Simulation summary

Lu11Y11Ag2O36 (space group P1, no. 1)
functional: HSE06
computed band gap: 1.8 eV

BaTi8Sn7O24 (space group R3, no. 146)
functional: HSE06
computed band gap: 2.4 eV

Pd5Cu2Ge (space group Pbam, no. 55)
functional: r2SCAN
computed band gap: 0.0 eV

tin dioxide (space group P-3m1, no. 164)
functional: r²SCAN+rVV10
computed band gap: 2.5 eV
lab value: SnO2 (tetragonal, P42/mnm): band gap = 3.6 eV

Li25Zr12CN23 (space group Cm, no. 8)
functional: HSE06
computed band gap: 2.5 eV

cubic double perovskite BYNO
functional: r2SCAN
computed band gap: 3.5 eV
lab value: band gap = 3.8 eV (powder, diffuse reflectance)

strontium aluminum niobate (space group Fm-3m, no. 225)
functional: evGW0
computed band gap: 5.4 eV

stannite copper zinc silicon sulfide (space group I-42m, no. 121)
functional: HSE06 with spin-orbit coupling
computed band gap: 2.5 eV
lab value: Cu2ZnSiS4 (α, orthorhombic): band gap = 3.04 eV

Na2BaCu2Mo3O12 (space group I41/acd, no. 142)
functional: HSE06
computed band gap: 2.5 eV

MgPd5Si (space group P4/mmm, no. 123)
functional: r2SCAN
computed band gap: 0.0 eV

Nb3Fe3Al2 (space group P63/mmc)
functional: r2SCAN
computed band gap: 0.0 eV

HgSO3F2 (space group P21/c, no. 14)
functional: HSE06+D3
computed band gap: 3.4 eV